Calculated properties

Y₂S₂Te [#71] by r²SCAN → E_form -2.2 eV atom⁻¹
Mo2N [R-3m], at 8 GPa by HSE → V/N 11 Å^3/atom; vs expt.: Mo2N (I41/amd) at ambient pressure: volume 11.76 Å³/atom (diffraction)
Hf₃ZrCN₂ [#107] by GGA-PBEsol → E_form -1.4 eV atom⁻¹
KTlSSe [I212121] by r²SCAN (remark: without LO-TO splitting) → highest phonon wavenumber at q = 0 (without LO–TO splitting) 289 cm-1
chalcopyrite ZnSiP2 [I-42d], +1% biaxial strain in the (100) plane by GGA-PBEsol → V/N 19 Å^3/atom
Cu₂CdSiS₂Te₂ [#5] by LDA → mh* (harmonic average over directions) 0.215 m0, Voigt–Reuss–Hill shear modulus 27.96 GPa, polycrystalline Young's modulus (Hill) 74.38 GPa, Poisson's ratio (Hill) 0.330, polycrystalline longitudinal sound velocity 4.489 km/s
Mo₂Ru₃Ni [#156] by r²SCAN → E_form 0.1 eV atom⁻¹
TiVS₄ [#10] by rVV10 → V/N 19 Å^3/atom
Bi₃SbS₄O₄ [#38] by r²SCAN → V/N 19 Å^3/atom
chalcopyrite AgGaS2 [I-42d], +1.5% uniaxial strain along [001], other dimensions held by N12 (remark: without LO-TO splitting) → highest phonon wavenumber at q = 0 (without LO–TO splitting) 348 cm-1; vs expt.: unstrained AgGaS2 (I-42d): highest zone-centre phonon 368.3 cm⁻¹ (E(TO) mode)
SrCu₂Te₂ [#139] by HSE → V/N 25 Å^3/atom
ordered AlP₀.₅As₀.₅ [#26], 2 GPa by GLLB-SC → calculated energy gap 2.9 eV